[DFT-LDA] tetragonal PbCaZr2O6 (#121): average volume per atom = 13 Å^3/atom
[r²SCAN] monoclinic AgAl6 (#12), Al(Ag)^0 center, 28-atom supercell, Al-rich conditions (remark: doubtful: it includes the strain energy of another functional's geometry): ΔE_f = -0.1 eV
[optB86b-vdW] trigonal TaMoN2 (#164): average DOS within approximately ±0.2 eV of the Fermi level = 0.389 states/eV per atom
[PW91] orthorhombic TiTaSi4 (#51), (100) slab, 3.6 Å thin film (remark: doubtful: it includes the strain energy of another functional's geometry): surface energy = 1.6 J m-2
[r²SCAN] SnGe2Si7 (P1): average volume per atom = 22 Å^3/atom
[GGA-PBEsol] Bi-I, (11-20) slab, 4.5 Å thin film: ⟨d_NN⟩ = 3.027 Å, extent of the slab's atomic coordinates along the surface normal = 1.931 Å, minimum interatomic distance = 3.027 Å
[GGA-PBE] cubic CsKTl2F6 (#216): calculated density = 5.136 g/cm³, ⟨d_NN⟩ = 2.489 Å, lattice parameter a = 9.650 Å, mean separation ⟨d⟩ between cesium and its 12 closest neighbors = 3.418 Å, mean separation ⟨d⟩ between potassium and its 12 closest neighbors = 3.418 Å
[revPBE] In5AlSb6 (Pmm2), neutral In-on-Sb antisite (site 3 of 4), 24-atom cell, from the pure elements (remark: doubtful: it includes the strain energy of another functional's geometry): ΔE_f = 1.3 eV
[GGA-PBE] hexagonal NaSrAs (#189), Se(As) center (next to 6 Na and 3 Sr), site fraction 1/9 (remark: doubtful): net μ_spin per cell = 0.000 μ_B, maximum spin magnetic moment on a single atom = 0.000 μ_B
[GGA-PBEsol] beta-ZrSi (#63), (010) slab, 10.0 Å thin film: E_vac − E_F = 3.3 eV
[r²SCAN] orthorhombic MgZrTiO5 (#38), N(O) center (next to 2 Mg and 2 Ti), 10% N doping: net μ_spin per cell = 0.999 μ_B
[PBE+D3(BJ)] Sb2Se2Te (R-3m), neutral Se-on-Te antisite, 35-atom cell: computed highest occupied to lowest unoccupied eigenvalue gap = 0.078 eV
[PET-OMat-S (machine-learned potential)] monoclinic GaAl5PSb3As2 (#6): enthalpy of formation = -0.3 eV per atom
[DFT-LDA] tetragonal VMn7C2 (#123) (remark: doubtful): average DOS within approximately ±0.4 eV of the Fermi level = 0.932 states/eV per atom, spin polarization P close to the Fermi level = 18.60 %, maximum spin magnetic moment on a single atom = 2.375 μ_B
[GGA-PBEsol] WC-type NbN, (11-20) slab, 10.3 Å thin film: surface energy = 3.2 J m-2
[GGA-PBE] L21 Ru2FeSn: magnetic moment = 1.0 μB/atom [expt.: saturation moment per atom = 0.825 μB (Heusler, 77 K, in a field of 7 kOe)]
[r²SCAN+rVV10] HfZrS4 (P-3m1), As substituting for S (next to 3 Zr), 1 in 16: computed largest gap near E_F = 0.537 eV, computed highest occupied to lowest unoccupied eigenvalue gap = 0.000 eV
[r²SCAN] CoCuAl (F-43m), (110) surface, 9.7 Å film (remark: doubtful): E_vac − E_F = 4.3 eV
[optB88-vdW] NbW3Se2S2Te4 (Pm) (remark: doubtful): average DOS within approximately ±0.4 eV of the Fermi level = 0.305 states/eV per atom
[GGA-PBEsol] LiMnRhO4 (Imma), neutral Mn-on-Rh antisite, 28-atom cell: net μ_spin per cell = 14 μ_B, maximum spin magnetic moment on a single atom = 2.627 μ_B
[PBE+D3(BJ)] trigonal Zn2NCl (#156), freestanding sheet, 3-layer stack: ⟨d_NN⟩ = 2.054 Å, separation of the outermost nuclei along the surface normal = 16.51 Å, average layer spacing d_avg = 6.493 Å
[PET-OMAD-S (machine-learned potential)] Al4AsSb3 (R3m), (11-20) surface, 10.7 Å film: surface energy = 0.6 J m-2
[GGA-PBEsol] reidite (ZrSiO4), (001) slab, 10.5 Å thin film: electron affinity χ = 3.3 eV
[GGA-PBEsol] NaZn4As3 (R-3m): lattice parameter a = 4.120 Å, c = 32.54 Å [expt.: a = 4.169, c = 32.86 Å (200 K, diffraction)]
[HSE] rhombohedral InTe (#160), freestanding sheet, 2-layer stack (remark: doubtful): E_vac − E_VBM = 5.4 eV
[PW91] rutile-type VF2, C(F) center, +0.5% (001) epitaxial strain, dopant fraction 1/16 (remark: doubtful: it includes the strain energy of another functional's geometry): substitution energy E_sub = 5.2 eV
[PET-OMat-S+D3(BJ) (machine-learned potential)] trigonal ordered Mg0.5Zn0.5Se (#156), (11-20) slab, 4.1 Å thin film: surface energy = 0.5 J m-2
[GGA-PBEsol] tetragonal RbCdScN2 (#115), Ti(Sc) center, 16.7% Ti doping: computed largest gap near E_F = 0.505 eV, computed highest occupied to lowest unoccupied eigenvalue gap = 0.000 eV
[AM05] TaHfCo3Ga (P-6m2): average volume per atom = 13 Å^3/atom
[optB88-vdW] rhombohedral ordered Sc0.8In0.2N (#166), V(Sc)^0 center (site 2 of 2), 30-atom simulation cell, with respect to the elemental phases (remark: doubtful: it includes the strain energy of another functional's geometry): ΔE_f = 9.8 eV
[PET-OMat-S (machine-learned potential)] Zn3S2Se (P3m1), (11-20) surface, 3.9 Å film: surface energy = 0.3 J m-2
[PBE+D3(BJ)] rhombohedral WSSe (#160), freestanding sheet, thickness 1 layer: ⟨d_NN⟩ = 2.455 Å, separation of the outermost nuclei along the surface normal = 3.261 Å, lattice parameter a = 3.221 Å